tetragonal Sc$_{2}$Ti$_{2}$PSb (#107) / SevenNet-l3i5 (machine-learned potential) / formation energy from the elements -0.87 eV/atom
orthorhombic C$_{4}$H$_{11}$NO$_{2}$Te (#31) / HSE06+D3 / calculated VBM–CBM gap 4.35 eV
tetragonal Sc$_{5}$PdGa$_{4}$ (#123) / PBEsol / DOS within ~0.2 eV of E$_{F}$ 0.434 states/eV per atom / G$_{H}$ 39.50 GPa / Hill-averaged Young's modulus 103.5 GPa / C$_{11}$ 114.2 GPa / C$_{12}$ 82.43 GPa / C$_{13}$ 78.20 GPa
monoclinic Rb$_{2}$Si$_{3}$Te$_{5}$ (#12) / r2SCAN / formation energy from the elements -0.34 eV/atom
orthorhombic iron monoboride (#63), +1% uniaxial deformation along [010] / PBEsol / cell volume per atom 7.8 Å³ per atom; vs lab value: unstrained FeB (Pnma): volume 8.23 Å³/atom (300 K, diffraction)
monoclinic Mg$_{3}$Zn$_{4}$Te$_{7}$ (#8) / PBEsol / K$_{0}$ 43 GPa
3R-molybdenum disulfide (#160), shear strain of +6.75% between the [11$\bar{2}$0] and [0001] directions / r2SCAN+rVV10 / calculated lowest direct bandgap 1.775 eV
trigonal NbMo$_{3}$Se$_{5}$Te$_{3}$ (#156) / rVV10 / formation energy from the elements -0.46 eV/atom
tetragonal Mn$_{5}$Ga$_{2}$Ge (#119), (001) biaxial strain, ε = +2% / PBEsol (remark: not the ground state; doubtful) / calculated VBM–CBM gap 0.00 eV
tetragonal SrLa$_{2}$Se$_{2}$F$_{4}$ (#139) / PBEsol / calculated lowest direct bandgap 1.293 eV
triclinic Zn$_{4}$HgSeTe$_{4}$ (#1), (001) biaxial strain, ε = +2.4% / HSE06 / calculated VBM–CBM gap 1.36 eV
tetragonal Ti$_{2}$Rh$_{2}$In (#127), lattice parameters set to Ti$_{2}$Co$_{2}$In values / r2SCAN / ⟨d$_{NN}$⟩ 2.528 Å / avg. NN distance at the Rh site (11 neighbors) 2.657 Å
orthorhombic B$_{4}$P$_{3}$Bi (#38) / GFN1-xTB (tight binding) / G$_{H}$ 104.3 GPa / Hill-averaged Young's modulus 250.3 GPa / Poisson's ratio ν$_{H}$ in the Hill approximation 0.200 / isotropic aggregate V$_{P}$ 7.322 km/s / S-wave velocity of the polycrystalline material 4.483 km/s
Cu3AuMg6 (Amm2) / PBEsol / cell volume per atom 17.0 Å³ per atom
trigonal PdNi$_{6}$Au$_{2}$In$_{3}$ (#156) / PET-OMat-S (machine-learned potential) (remark: without LO-TO splitting) / ω$_{max}$(Γ) 254 cm⁻¹
cubic LaAlF$_{6}$ (#225), -2% uniaxial deformation along [110] / r2SCAN / strain energy 0.981 meV per atom / uniaxial normal stress (compression negative) -0.874 GPa